GeInGaS4 in #119 / PET-MAD-S 1.6 (machine-learned potential) (remark: without LO-TO splitting) / highest Γ-point phonon frequency 329 1/cm
Mg4CdZnO6 in P2/m, at 12 GPa / DFT-LDA / cell volume per atom 9.3 Å^3/atom
PbSn4S5 in I4/mmm, +1% uniaxial strain along [001] / DFT (PBEsol) / average strain perpendicular to the loading direction -0.094 %
HfTaTiVSi8 in #8, [010] axis strained uniaxially by +1% / MACE-MPA-0 (machine-learned potential) / strain energy 0.984 meV atom⁻¹ / applied uniaxial stress (σ > 0 for tension) 2.144 GPa
orthorhombic silicon(IV) sulfide, +2.4% equibiaxial strain in (001) / PBE+D3(BJ) / length of lattice vector a 5.537 Å / unit-cell parameter b 9.793 Å / cell parameter along the c axis 5.526 Å / crystal density 2.044 g/cc / average nearest-neighbor distance 2.143 Å / shortest Si nearest-neighbour distance 2.143 Å [lab value: SiS2 (Ibam): a = 5.564 Å (structure determination, on the paper's own axes); unstrained SiS2 (Ibam): density = 2020 kg/m³ (298 K)]
Ge5Si in #44, [100] axis strained uniaxially by -1% / Tersoff (force field) / cell volume per atom 22.0 Å^3/atom
ordered MoSe1.75S0.25, isolated sheet, in-plane εxx = εyy = -1% / PW91 (remark: doubtful) / electron affinity χ 3.72 eV
CoCu in #65 / DFT-LDA / cell volume per atom 10.5 Å^3/atom
MnNiF4 in #65 / RPBE (remark: doubtful) / direction-averaged hole mass mh (harmonic mean) 3.036 mₑ
HfZrNb3CN4 in Imm2, -3% biaxial strain in the (001) plane / DFT (PBE) / cell volume per atom 11.1 Å^3/atom
ZrSnSSe3 in P3m1, +2.4% biaxial strain in the (0001) plane / SevenNet-l3i5+D3(BJ) (machine-learned potential) / strain energy 9.843 meV atom⁻¹ / average in-plane stress (tensile positive) 2.582 GPa
SnSTe, isolated sheet, in-plane εxx = εyy = +1% / DFT-LDA (remark: doubtful) / workfunction 6.05 eV
ZnC2Se2 in #7, -2.4% equibiaxial strain in (010) / HSE06+D3(BJ) (remark: doubtful: the gap is so narrow that the bands may be crossed or inverted) / theoretical E_gap 0.03 eV
Mn3AlC in #221 / DFT (r2SCAN) / DOS within ~0.2 eV of EF 0.719 states/eV per atom / spin polarization ratio near the Fermi energy -53.13 % / highest spin moment of any atom 2.264 μB [lab value: ordered moment = 1.25 μB (perovskite type, for Mn)]
Mg3WO6 in #148 / PET-MAD-S 1.6+D3(BJ) (machine-learned potential) / cell volume per atom 10.8 Å^3/atom
TiNbN2 in #187, P = 4 GPa / DFT (r2SCAN) / cell volume per atom 10.0 Å^3/atom
anatase-type stannic oxide in #141, P = 9 GPa / DFT (PBEsol) (remark: doubtful) / cell volume per atom 13.1 Å^3/atom [lab value: SnO2 (P42/mnm) at ambient pressure: volume = 11.92 Å³/atom (diffraction)]
Ca2Si3C in #155 / DFT (PBE) / E_f -0.11 eV per atom
ordered W0.25Mo0.75Ni in #187 / MACE-MPA-0 (machine-learned potential) / E_f 0.15 eV per atom
Y2HfZrO7 in #8 / LAK / electron effective mass m* 0.49 mₑ
β1-Cu3Al in #225 / DFT (PBEsol) / E_f -0.18 eV per atom [lab value: Cu3Al (phase not stated): formation enthalpy = -16.8 kcal/mol (298 K)]
GaAlO3 in #160, +2% equibiaxial strain in (0001) / PBE+D3 / direction-averaged hole mass mh (harmonic mean) 0.733 mₑ
GeSSe, isolated sheet / HSEsol (remark: doubtful) / VBM depth below vacuum 6.22 eV
zinc-blende ZnS in #216, +3% equibiaxial strain in (001) / BLYP / lowest optical phonon frequency at Γ (imaginary shown as negative) 226.9 1/cm
ordered AlSe0.5S0.5 in #31 / DFT (PBE) / direction-averaged hole mass mh (harmonic mean) 1.047 mₑ
SnSSe, sheet, +1.5% uniaxial strain in its plane, at right angles to a shortest lattice vector / DFT (PBE) / length of lattice vector a 3.775 Å / unit-cell parameter b 13.28 Å / average nearest-neighbor distance 2.652 Å / distance between the outermost atomic planes 3.279 Å / shortest S nearest-neighbour distance 2.604 Å / first-shell S bond distance (max.) 2.639 Å
ordered ZnSn0.5Ge0.5O3 in #146 / HSE06@PBE / theoretical minimum vertical band gap 3.481 eV
ordered Mg0.5Zn0.5Se in #160 / DFT (PBE) / direction-averaged hole mass mh (harmonic mean) 0.321 mₑ
Pt in Fm-3m / LAK / DOS within ~0.2 eV of EF 1.851 states/eV per atom / Fermi velocity averaged over the Fermi surface 3.998 10⁵ m/s
Mo2Pt3Pd in Pmm2 / vdW-DF2 / DOS within ~0.2 eV of EF 0.760 states/eV per atom
spinel magnesium thioaluminate / DFT (PBEsol) / crystal density 2.622 g/cc / average nearest-neighbor distance 2.413 Å / length of lattice vector a 10.15 Å / avg. NN distance at the Mg site (4 neighbors) 2.408 Å
ordered Sc0.5Al0.5N in #12, [001] axis strained uniaxially by -3% / DFT (PBE) / theoretical E_gap 0.58 eV